DFT results

When BaSrMg2Co2Ga4 (space group P4/mmm) (SL with (m, n) = (1, 1)) is calculated with SOGGA, the atomic volume is 20.5 Å^3/atom. We ran DFT-r2SCAN on Fe2CuCo2NiGa2 (space group P-4m2) and found that its magnetization M is 1.10 Bohr magnetons per atom. We ran DFT-PBEsol on Sc4CoZnAlGa (space group R3m) (1 + 1 superlattice) and found that its magnetization M is 0.07 Bohr magnetons per atom. We ran LAK on V2RuPt (space group Pmmm) (1 + 1 superlattice) and found that its calculated band-gap energy is 0.00 eV. We ran SevenNet-l3i5 (machine-learned potential) on the Sr-Rh-Ni-Bi compound SrRhNiBi2 (space group P4/nmm) and found that its atomic volume is 23.7 Å^3/atom. When MgZnC (space group P4/nmm) (1 + 1 superlattice) is calculated with DFT-PBEsol (remark: doubtful), the ε(0) is 37.4. We ran TASK on delafossite cuprous aluminate (space group R-3m) and found that its optical transition energy (median) is 5.620 eV. We ran PET-OMat-S (machine-learned potential) on Cu2GeSTe2 (space group Imm2) and found that its bulk modulus K is 55 GPa. We ran DFT-PBEsol on Cs2LaScCd2S6 (space group C2/m) (SL with (m, n) = (1, 1)) and found that its lowest photon energy hν with α ≥ 10 μm⁻¹ is 2.766 eV, its reflectivity at 589 nm is 21.66 %, its n(589 nm) is 2.741, its k (589 nm) is 0.000, its n(193 nm) is 1.986 and its k (193 nm) is 1.601. We ran DFT-r2SCAN on the Pd-Sn compound PdSn4 (space group Ccce) and found that its formation energy per atom is -0.15 eV atom⁻¹. Measurements on PdSn4 (Ccce) find a formation enthalpy of -135 kJ/mol. When Ca2LaScCu2Se6 (space group Pm) (1 + 1 superlattice) is calculated with LAK (remark: doubtful: it includes the strain energy of another functional's geometry), the formation energy per atom is -1.59 eV atom⁻¹. We ran r2SCAN+rVV10 on VMoNi4 (space group Pmmn) (2 + 2 superlattice) and found that its density of states N(E) averaged over approximately EF ± 0.4 eV is 0.732 states/eV per atom. When PdTeSe (space group P3m1) (SL with (m, n) = (3, 3)) is calculated with rVV10, the density of states N(E) averaged over approximately EF ± 0.4 eV is 0.513 states/eV per atom. We ran DFT-HSE06 on Ag2CuNiIn4 (space group P-6m2) (2 + 2 superlattice) (remark: doubtful: the k-mesh, or the interpolation on it, may be too coarse) and found that its density of states N(E) averaged over approximately EF ± 0.4 eV is 0.334 states/eV per atom. When the Ni-Sn compound Ni3Sn (space group P63/mmc) is calculated with DFT-HSE06 (remark: doubtful: it includes the strain energy of another functional's geometry), the formation energy per atom is -0.17 eV atom⁻¹. Experimentally, Ni3Sn (P63/mmc) has a formation enthalpy of -99.6 kJ/mol (LT, 298 K, nominal composition Ni0.74Sn0.26, tin solution calorimetry). When Rb2MnBr2Cl2 (space group I4/mmm) (SL with (m, n) = (1, 1)) is calculated with MGGAC (remark: not the ground state), the magnetization M is 0.71 Bohr magnetons per atom.